Q: What does GGA-PBE give for a V_N⁰ center (next to 3 Ta and 3 W) in TaWMoN3 (tantalum tungsten molybdenum nitride) in P3m1, no. 156 (supercell of 24 atoms)?
A: The electronic DOS in a window of about ±0.4 eV centered on the Fermi energy is 0.423 states/eV per atom.

Task: estimate the LDA result for MgCd4ZnS6 (magnesium cadmium zinc sulfide) in Pm, no. 6.
Answer: formation energy -0.84 eV atom⁻¹

Q: What does GGA-PBEsol give for cubic NbN?
A: The electronic DOS in a window of about ±0.4 eV centered on the Fermi energy is 0.444 states/eV per atom and the maximum zone-centre phonon frequency ω_max of the modelled cell is 468.3 cm^-1.

Q: What does GGA-PBEsol give for PtCoGeSi in P4mm, no. 99 (remark: doubtful)?
A: The electronic DOS in a window of about ±0.2 eV centered on the Fermi energy is 0.562 states/eV per atom.

Q: What does LDA give for TiRuO3 (titanium ruthenium oxide) in R3c, no. 161?
A: The electron band mass is 2.05 m_0.

Task: estimate the LDA result for HfMnCoNi intermetallic in F-43m, no. 216.
Answer: cell length a 5.890 Å

Task: estimate the GGA-PBEsol result for Ga2Al2SiO8 in C2/m, no. 12.
Answer: electron band mass 0.38 m_0

Q: What does r²SCAN give for a Pd_As⁰ center in pyrite-type PdAs2 (supercell of 24 atoms)?
A: The electronic DOS in a window of about ±0.4 eV centered on the Fermi energy is 0.243 states/eV per atom.

Q: What does PBE+D3(BJ) give for Te in Pm-3m, no. 221?
A: The VRH Poisson's ratio is 0.416, the longitudinal sound velocity vl (polycrystalline) is 3.239 km s⁻¹, the aggregate shear-wave velocity VS is 1.228 km s⁻¹ and the θD from elastic constants is 131.9 K.
Measurements on Te (P3121) find a longitudinal speed of sound of 2610 m/s and a Debye temperature of 153 K (low-temperature value). Measurements on Te (P3221) find a transverse speed of sound of 1.41 km/s (polycrystal, 98% dense, ultrasonic pulse-echo). Measurements on Te (hexagonal, P3121) find a Poisson's ratio of 0.33.

Task: estimate the LDA result for the (11-20) surface of GaBP2 in R3m (3.5 Å film).
Answer: surface energy per unit area 0.72 J/m^2

Q: What does PBE0 give for ordered Ge0.5Si2.5N4 in I-4, no. 82?
A: The calculated largest spacing between adjacent energy levels near the Fermi level is 5.836 eV and the calculated HOMO-LUMO gap is 5.836 eV.

Task: estimate the MACE-MPA-0 (machine-learned potential) result for Al6WO12 in R-3.
Answer: polycrystalline shear modulus in the Voigt-Reuss-Hill approximation 105.4 GPa, VRH Young's modulus 271.0 GPa, elastic tensor component C11 345.1 GPa, elastic tensor component C12 119.7 GPa, elastic tensor component C13 160.4 GPa and elastic tensor component C33 330.7 GPa

Task: estimate the GGA-PBEsol result for an ordered Sc0.6In0.4N(010) slab in Immm, no. 71 (4.5 Å thick film).
Answer: E_vac − E_CBM 2.58 eV

Task: estimate the GGA-PBE result for a V_Nb⁰ center (6-fold site) in TaNbCN in P3, no. 143 (36-atom cell, μi = μi(pure element)).
Answer: ΔEf 6.58 eV

Q: What does GGA-PBEsol give for a V_B⁰ center (site 1 of 3) in hP12-WB2 in P63/mmc, no. 194 (48-site supercell, μ_B at the B-rich limit)?
A: The ΔEf is 2.67 eV.

Q: What does RPBE give for P substituting for N (site 5 of 6) in InGaN2 in P3m1 (1 in 18)?
A: The calculated HOMO-LUMO gap is 0.000 eV.

Q: What does HSE give for a V_Si⁰ center in beta-Si3N4 (supercell of 28 atoms)?
A: The calculated HOMO-LUMO gap is 0.000 eV.

Q: What does PBE0@PBE give for an ordered Ga0.5Al0.5N(11-20) slab in P3m1, no. 156 (7.9 Å thick film)?
A: The E_vac − E_CBM is 2.95 eV.

Task: estimate the GGA-PBEsol result for a Zintl phase NaTl(001) slab (17.3 Å thick film).
Answer: WF 3.01 eV

Q: What does r²SCAN give for theta-TaN in P-6m2, no. 187?
A: The mean atomic volume is 10.8 Å^3/atom.
When TaN (P-6m2) is measured, the volume is 10.78 Å³/atom (diffraction).

Q: What does GGA-PBE give for ZrTiSi4 in F222?
A: The electronic DOS in a window of about ±0.4 eV centered on the Fermi energy is 0.350 states/eV per atom.

Task: estimate the r²SCAN result for a V_Hf⁰ center (site 2 of 2) in Hf4WC5 (hafnium tungsten carbide) in R-3m, no. 166 (supercell of 30 atoms).
Answer: electronic DOS in a window of about ±0.4 eV centered on the Fermi energy 0.355 states/eV per atom

Q: What does vdW-DF2 give for the (010) face of TiVO4 (titanium vanadium oxide) in Cmmm, no. 65 (13.2 Å thick film)?
A: The WF is 5.83 eV.

Task: estimate the GGA-PBE result for the (100) face of YSc2InN4 (yttrium scandium indium nitride) in I-4m2, no. 119 (6.9 Å thick film) (remark: doubtful: it includes the strain energy of another functional's geometry).
Answer: surface energy per unit area 0.89 J/m^2

Task: estimate the GGA-PBEsol result for TiTa2NbC4 (titanium tantalum niobium carbide) in P2/m, no. 10.
Answer: electronic DOS in a window of about ±0.4 eV centered on the Fermi energy 0.311 states/eV per atom

Q: What does PBE+D4 give for InGa2Al2Sb5 (indium gallium aluminum antimonide) in R3m, no. 160 (remark: doubtful: it includes the strain energy of another functional's geometry)?
A: The formation energy is -0.05 eV atom⁻¹.

Q: What does SCAN give for 2H-SiC in P63mc, no. 186 (remark: doubtful: it includes the strain energy of another functional's geometry)?
A: The formation energy is -0.34 eV atom⁻¹.
As measured, SiC (phase not stated) has a formation enthalpy of -15 kcal/mol (298 K).

Task: estimate the rVV10 result for a sheet of SnGeSe2 in Pmc21 (3 layers) (remark: doubtful).
Answer: cleavage energy Ecl 0.57 J/m^2

Task: estimate the optB86b-vdW result for the (100) surface of FeB-type TiSi in Pnma (6.5 Å film) (remark: doubtful).
Answer: electronic DOS in a window of about ±0.2 eV centered on the Fermi energy 0.574 states/eV per atom

Q: What does vdW-DF2 give for a MgSnSSe(11-20) slab in R3m, no. 160 (7.8 Å thick film)?
A: The ionization potential (IP) is 4.77 eV.

Q: What does LDA give for the (100) face of Ga2AlAs3 (gallium aluminum arsenide) in I-4m2, no. 119 (6.1 Å thick film)?
A: The ionization potential (IP) is 5.17 eV.

Task: estimate the PET-OMAD-S+D3(BJ) (machine-learned potential) result for the (0001) surface of Y2O3 in R-3c (7.5 Å film).
Answer: surface energy per unit area 1.84 J/m^2
As measured, Y2O3 (cubic, Ia-3) has a mean surface energy of 1.66 J/m² (surface enthalpy).